Crystal  Space group  Case  Theory  Remark  Result  experimental value
SrEu3O4  Pm-3m  -  DFT (PBEsol)  doubtful  density of states N(E) averaged over approximately E_F ± 0.2 eV 0.589 states/eV per atom; spin polarization ratio near the Fermi energy 84.10 %  -
scandium aluminate  Imma, orthorhombic  -  SevenNet-0 (machine-learned potential)  -  volume per atom 9.8 Å³/atom  ScAlO3 (Pnma): volume = 9.30 Å³/atom (293 K, diffraction)
Sn3S5Se  P3m1, trigonal  -2.25% (0001) biaxial strain  DFT (PBEsol)  -  hole eff. mass (directional harmonic avg.) 0.457 mₑ  -
Sn4GeS3Te2  Cm  +3% uniaxial strain along [010]  PET-MAD-S 1.6 (machine-learned potential)  -  volume per atom 27.8 Å³/atom  -
La5AgPb3  P63/mcm  -  MACE-MPA-0 (machine-learned potential)  -  volume per atom 32.7 Å³/atom  -
HfZr7N8  C2/m  -2.25% biaxial strain in the (001) plane, other dimensions held  DFT (PBEsol)  -  average nearest-neighbor distance 2.225 Å; shortest Zr–neighbor distance in the first coordination shell 2.237 Å; first-shell Zr bond distance (max.) 2.263 Å  -
MgAg2  Fd-3m  -  EAM (force field)  -  volume per atom 19.5 Å³/atom  -
Ga2AgHf  P4/mmm, tetragonal  -  r2SCAN meta-GGA  -  density of states N(E) averaged over approximately E_F ± 0.2 eV 0.296 states/eV per atom; mean magnitude of the group velocity on the Fermi surface 7.687 10⁵ m/s  -
magnesium manganite  Cmc2_1, orthorhombic  -  DFT (PBE)  -  net magnetic moment μ 0.00 Bohr magnetons per atom  MgMn2O4 (phase not stated): saturation moment per atom = 0.029 μB (4.2 K, approximate)
ZnAgPt2  Pmmm, orthorhombic  +2% biaxial strain parallel to (100), zero out-of-plane strain  PET-MAD-S 1.6 (machine-learned potential)  -  minimum optical phonon frequency ω_min at the Γ point (imaginary modes negative) 65.20 cm^-1  -
Bi2Se2Te  -  two-dimensional structure  HSE06 hybrid DFT  -  computed min. direct gap 1.962 eV  -
MgSrOS  R3m, rhombohedral  at p = 4 GPa  DFT (PBE)  -  hole eff. mass (directional harmonic avg.) 0.635 mₑ  -
alpha-cristobalite SiO2  P41212  +3.6% biaxial strain in the (001) plane, other dimensions held  BKS (force field)  -  ΔE vs. the undeformed cell 7.538 meV per atom; ⟨σ_∥⟩ (tension positive) 2.344 GPa  -
ZrLi4S3O  Cmc2_1, orthorhombic  -0.8% uniaxial deformation along [100]  r2SCAN meta-GGA  -  computed min. direct gap 3.039 eV  -
Ag5In3O4  C2/m, monoclinic  -  MACE-MPA-0 (machine-learned potential)  without LO-TO splitting  highest-frequency Γ mode without LO–TO splitting 445 cm^-1  -
Cd4SSe2Te  Cm, monoclinic  -  DFT-LDA  -  volume per atom 27.9 Å³/atom  -
NiNd2O4  I4/mmm, tetragonal  -  r2SCAN+rVV10  not the ground state  net magnetic moment μ 1.14 Bohr magnetons per atom  -
La3AlC  Pm-3m  -  DFT (PBEsol)  -  calculated density 5.598 g/cm^3; average nearest-neighbor distance 2.779 Å; a 5.132 Å; mean distance between the carbon site and the 6 closest atoms 2.566 Å  -
Ti2ZrHfSi4  Pm, monoclinic  +0.5% (001) biaxial strain  DFT (PBEsol)  -  density of states N(E) averaged over approximately E_F ± 0.2 eV 0.296 states/eV per atom  -
Rb2SrPbBr6  P21/c  -2.4% uniaxial strain along [100]  DFT (PBE)  -  volume per atom 39.5 Å³/atom  -
Ga2In2N3Sb  P3m1, trigonal  -  rev-vdW-DF2  -  density of states N(E) averaged over approximately E_F ± 0.2 eV 0.164 states/eV per atom  -
NaNdS2  R-3m  +0.5% biaxial strain in the (0001) plane  r2SCAN0+D4  -  max. atomic spin moment m_s 2.990 Bohr magnetons  -
In3Sc4N7  C2/m, monoclinic  -  SevenNet-l3i5 (machine-learned potential)  -  volume per atom 12.2 Å³/atom  -
ordered InTe0.5Se0.5  -  two-dimensional structure, strained +2% along both in-plane axes  SCAN  -  E_vac − E_CBM 3.90 eV  -